Calculated properties

Formula; Symmetry; System; Theory; Remark; Result; measured
CuB2O4; I-42d; -; revPBE+D3; -; local spin moment on Cu 0.64 μB; -
monoclinic CuO; -; -; rev-vdW-DF2; -; local spin moment on Cu 0.00 μB; ordered moment = 0.6 μB (monoclinic, for Cu)
Tl2Ba2CaCu2O8; I4/mmm; -; DFT-r2SCAN; -; local spin moment on Cu 0.44 μB; -
monoclinic CuF₂; -; -; r²SCAN+D4; -; local spin moment on Cu 0.74 μB; ordered moment = 0.75 μB (for Cu, at 1.9 K, by neutron diffraction, on a powder)
green phase BaHo₂CuO₅; -; -; BLYP; 4f moments left out; local spin moment on Cu 0.53 μB; -
trippkeite (CuAs₂O₄); -; -; rev-vdW-DF2; -; local spin moment on Cu 0.62 μB; -
tolbachite (CuCl₂); C2/m, #12; -; r²SCAN+rVV10; -; local spin moment on Cu 0.57 μB; ordered moment = 0.5 μB (for Cu, at 2 K, by neutron diffraction, on a powder)
Cs₂CuCl₄; Pnma, #62; -; HSEsol; -; local spin moment on Cu 0.65 μB; -
Ba₂CuTeO₆; C2/m, #12; r2SCAN-optimized structure; r²SCAN with its own U and V; -; local spin moment on Cu 0.75 μB; -
spinel CuV₂S₄; -; -; optB86b-vdW; -; "local spin moment on Cu 0.00 μB; local spin moment on V 1.09 μB"; -
Y-123 (Ba₂YCu₃O₇); -; -; PBE+D3; -; local spin moment on Cu 0.00 μB; -
Rb₂CuCl₄; Cmce, #64; -; HSE06+D3; -; local spin moment on Cu 0.66 μB; -
LiCuVO4; Imma; -; r²SCAN+D3; -; local spin moment on Cu 0.67 μB; ordered moment = 0.31 μB (orthorhombically distorted inverse spinel, single crystal, for Cu, elastic neutron diffraction)
CuSO4; Pnma; -; HSEsol; -; local spin moment on Cu 0.79 μB; ordered moment = 0.83 μB (for Cu, 4.2 K)
Ba2YCu4O8; Cmmm; -; BLYP; -; local spin moment on Cu 0.00 μB; -
Cu₄O₃; I4₁/amd, #141; -; r²SCAN+D3; -; local spin moment on Cu 0.57 μB; ordered moment = 0.46 μB (single crystal, for Cu, single-crystal neutron diffraction)
T′-phase Nd₂CuO₄; -; -; vdW-DF2; 4f moments left out; local spin moment on Cu 0.06 μB; ordered moment = 0.46 μB (for Cu, 80 K, neutron powder diffraction)
triclinic CuWO₄; -; -; r²SCAN+U; -; local spin moment on Cu 0.73 μB; ordered moment = 0.67 μB (for Cu)
BaEr2CuO5; Pnma; -; B3LYP; 4f moments left out; local spin moment on Cu 0.67 μB; -
BiCu₃O₂(SeO₃)₂Cl; Pmmn, #59; -; r²SCAN+D3; -; local spin moment on Cu 0.68 μB; -
CuCd(SeO₃)₂; P2₁/c, #14; -; AM05; -; local spin moment on Cu 0.57 μB; -
CuHg(SeO₃)₂; P2₁/c, #14; -; r²SCAN+U; -; local spin moment on Cu 0.71 μB; -
Dy-211 (BaDy₂CuO₅); -; -; PBE0; 4f moments left out; local spin moment on Cu 0.71 μB; -
BaNd2CuO5; P4/mbm; -; PBE0; 4f moments left out; local spin moment on Cu 0.69 μB; -
chalcanthite (CuSO₄·5H₂O); -; -; r²SCAN+rVV10; -; local spin moment on Cu 0.77 μB; -
dolerophanite (Cu₂O(SO₄)); -; -; BEEF-vdW; -; local spin moment on Cu 0.53 μB; ordered moment = 0.86 μB (monoclinic dolerophanite, for Cu, 1.5 K, neutron powder diffraction)
Ba₂Cu₃O₄Cl₂; I4/mmm, #139; -; HSEsol; -; local spin moment on Cu 0.71 μB; ordered moment = 0.58 μB (for Cu, 5 K, neutron powder diffraction)
CuAl₂O₄ spinel; -; -; r²SCAN+D3; -; local spin moment on Cu 0.69 μB; -
Sr₂CuO₂Br₂; I4/mmm, #139; -; revPBE+D3; -; local spin moment on Cu 0.00 μB; -
Sr₂CuO₂Cl₂; I4/mmm, #139; -; DFT (LDA); -; local spin moment on Cu 0.00 μB; ordered moment = 0.34 μB (for Cu, neutron scattering)
CaCuP₂O₇; P2₁/c, #14; -; r²SCAN+rVV10; -; local spin moment on Cu 0.72 μB; -
haydeeite (Cu₃Mg(OH)₆Cl₂); -; -; r²SCANh; -; local spin moment on Cu 0.74 μB; -